Simulation summary

At the r2SCAN+rVV10 level, BrCaPSn (#160) shows an atomic volume of 28 A^3/atom. At the r2SCAN level, CHo₂N₂O₂ (#164) shows an atomic volume of 14 A^3/atom. At the r2SCAN+rVV10 level, Cl₅RbSn₂ (#140) shows an atomic volume of 28 A^3/atom. According to r2SCAN, perovskite HoO₃V has an atomic volume of 11 A^3/atom. Measurements on it find a volume of 11.35 Å³/atom (diffraction). At the r2SCAN level, NScZr (#109) shows an atomic volume of 16 A^3/atom. At the r2SCAN level, Ba₇Ga₂O₂₄P₆ (#146) shows an atomic volume of 16 A^3/atom. According to r2SCAN+rVV10, LiAlI4 (I-4) has an atomic volume of 38 A^3/atom. According to r2SCAN+rVV10, I₅LiNa₂ (#12) has an atomic volume of 35 A^3/atom. According to r2SCAN+U, NaCo2AuO4 (P-6m2) has an atomic volume of 10 A^3/atom. At the r2SCAN level, CPV₃ (#63) shows an atomic volume of 11 A^3/atom. At the r2SCAN level, GaNaS (#12) shows an atomic volume of 22 A^3/atom. According to r2SCAN, YSbSe (P4/nmm) has an atomic volume of 25 A^3/atom. According to r2SCAN, As₉Ge₄Mg₂Zn₃ (#5) has an atomic volume of 23 A^3/atom. According to r2SCAN+rVV10, Br₅Ca₄P (#12) has an atomic volume of 30 A^3/atom. According to r2SCAN, AlAuTi (#187) has an atomic volume of 17 A^3/atom. According to r2SCAN+rVV10, CaTeBrF (P4/nmm) has an atomic volume of 24 A^3/atom.